Simulation summary

| Crystal | Space group | System | Functional | Remark | Result | experiment |
|---|---|---|---|---|---|---|
| SnCaO2 | P4mm, no. 99 | - | GGA-PBEsol | - | elastic stiffness c44 2.72 GPa | - |
| AlIn2N3 | Imm2, no. 44 | neutral Al-on-In antisite, 30-atom supercell, elemental reference states | LDA | doubtful: it includes the strain energy of another functional's geometry | energy of formation -2.68 eV | - |
| Sn2S3Se | Imm2 | (110) surface, 10.5 Å film | GGA-PBEsol | - | E_vac − E_CBM 5.22 eV | - |
| PbHgSeTe | P63mc | sheet, 2 layers | HSEsol | doubtful: the step to a band edge, which was taken from another method's bands, may not hold here | calculated Eg (direct) 0.749 eV | - |
| (0001) Pd2Rh surface | P-3m1, no. 164 | film 6.7 angstroms in thickness | GGA-PBE | - | average nearest-neighbor distance 2.728 Å; vertical distance between the film's topmost and bottommost nuclei 4.425 Å; minimum interatomic distance 2.728 Å | - |
| Hf2SSe3 | C2/m, no. 12 | two-dimensional crystal, N = 2 layers | HSE06@PBE | - | calculated band-gap energy 1.32 eV | bulk Hf2SSe3 (alloy, P-3m1): band gap 1.35 eV (300 K, optical absorption edge) |
| MoWSe3Te | Pmn2_1, no. 31 | two-dimensional crystal, 1-layer slab | PBE+D3(BJ) | - | cleavage energy 0.58 J/m² | - |
| 2H-WTe2 | - | two-dimensional crystal, N = 4 layers | PBE+rVV10L | - | E_vac − E_CBM 3.78 eV | - |